First-principles data

When KZnP in P6_3/mmc (biaxial ε∥ = -1%, (0001) plane) is calculated with HSE06@PBE, the theoretical bandgap is 1.68 eV.
When ZrCuSi2 in P4/nmm (biaxial ε∥ = -2%, (001) plane) is calculated with PW91, the theoretical bandgap is 0.00 eV.
When TiPdTe4 in P-3m1 is calculated with DFT (LDA), the theoretical bandgap is 0.00 eV.
We ran DFT (LDA) on Sc2InN3 in I4/mmm (uniaxial strain ε = -0.75% along [110]) and found that its theoretical bandgap is 0.42 eV.
When BiGaSe2Te in R3m is calculated with optB88-vdW (remark: doubtful: so small a gap may close between the k-points), the theoretical bandgap is 0.04 eV.
When LaGe2SbTe5 in P3m1 (on the lattice of YGe2SbTe5) is calculated with HSEsol, the theoretical bandgap is 0.82 eV.
We ran HSE06@PBE on ordered Hf0.5Zr0.5O2 in Pc (biaxial ε∥ = -2.4%, (001) plane) and found that its theoretical bandgap is 6.09 eV.
We ran DFT (LDA) on Zr2TiGeO8 in Cm (biaxial ε∥ = -3.6%, (010) plane) and found that its theoretical bandgap is 3.02 eV.
We ran DFT (PBE) on ZrSiO4 in F-43m and found that its theoretical bandgap is 4.91 eV. As measured, ZrSiO4 (body-centred tetragonal, I41/amd) has a band gap of 6.5 eV (approximate experimental value).
When a sheet of PbPS3 (+1% biaxial strain in its plane) is calculated with DFT (PBEsol), the theoretical bandgap is 1.78 eV.
We ran DFT (LDA) on Hf2Ti2NbN5 in Cm and found that its theoretical bandgap is 0.00 eV.
We ran HSE06@PBE on ordered Mg0.5Cd0.5S in P3m1 (uniaxial strain ε = +1% along [1-100]) and found that its theoretical bandgap is 2.80 eV.
When tetragonal strontium stannate is calculated with DFT (PBEsol), the theoretical bandgap is 1.87 eV. As measured, SrSnO3 (Pnma) has a band gap of 4.1 eV.
We ran GW (G0W0 from LDA) on STO in P4mm (biaxial ε∥ = +1.6%, (001) plane) and found that its theoretical bandgap is 3.28 eV. Experiment gives SrTiO3 (perovskite) a band gap of 3.2 eV (n-type anode, band-gap light photon energy).
When Co2FeAl in Cmmm is calculated with DFT (PBE), the theoretical bandgap is 0.00 eV.
When NiAl7 in Cmmm is calculated with WC, the theoretical bandgap is 0.00 eV.
We ran GLLB-SC on indium(III) oxide in C2/m and found that its theoretical bandgap is 2.48 eV. In the lab, In2O3 (bixbyite, Ia-3) shows an optical gap of 3.71 eV.
When magnesium zirconate in R3c is calculated with HSE06@PBE, the theoretical bandgap is 6.80 eV.
We ran GFN1-xTB (tight binding) on β-silicon nitride in P6_3/m (+1.6% (0001) biaxial strain, out-of-plane dimension fixed) and found that its theoretical bandgap is 4.53 eV. When unstrained Si3N4 (amorphous) is measured, the band gap is 5.0 eV (approximate value).
We ran DFT (PBE) on CoIn2 in C2/c and found that its theoretical bandgap is 0.00 eV.
When BiSbS2I2 in Pmn21 (+1.5% uniaxial strain along [100], other dimensions held) is calculated with HSE06+D3(BJ) (remark: doubtful: the step to a band edge, which was taken from another method's bands, may not hold here), the theoretical bandgap is 2.26 eV.
We ran DFT (LDA) on SnSi2Ge3 in I-4m2 (+3% biaxial strain in the (001) plane, other dimensions held) and found that its theoretical bandgap is 0.16 eV.
When Cu2MgSiO4 in P-3m1 (at 9 GPa) is calculated with DFT (PBEsol), the theoretical bandgap is 0.00 eV.
We ran PW91 on a sheet of chromium ditelluride (remark: not the ground state) and found that its theoretical bandgap is 0.00 eV.
We ran DFT (PBEsol) on Hf2ZrTiO8 in R3m and found that its theoretical bandgap is 1.94 eV.
When Ba2ZrPbO6 in Fm-3m (-3% (001) biaxial strain, out-of-plane dimension fixed) is calculated with DFT (PBEsol), the theoretical bandgap is 2.56 eV.
We ran DFT (PBE) on tetragonal perovskite SRO in I4/mcm (biaxial ε∥ = +2.4%, (001) plane) and found that its theoretical bandgap is 0.00 eV. Measurements on unstrained SrRuO3 (Pnma) find a band gap of 0 eV (a metal, no gap).
We ran DFT (r2SCAN) on MgScAlO4 in R3m (at 4 GPa) and found that its theoretical bandgap is 5.22 eV.
When MgPbO3 in Pnma (at 5 GPa) is calculated with DFT (r2SCAN), the theoretical bandgap is 1.05 eV.
We ran hybrid DFT (HSE06) on germania in P4_2/mnm (same cell size and shape as TiO2) and found that its theoretical bandgap is 2.11 eV. Experimentally, unstrained GeO2 (rutile, P42/mnm) has a band gap of 4.68 eV.
When KRbPt2O3 in R-3m is calculated with RPBE (remark: doubtful: the gap is so narrow that the bands may be crossed or inverted), the theoretical bandgap is 0.10 eV.
When In4O4TeSe in Cmmm (same cell size and shape as Bi4O4TeSe) is calculated with DFT (PBEsol), the theoretical bandgap is 0.00 eV.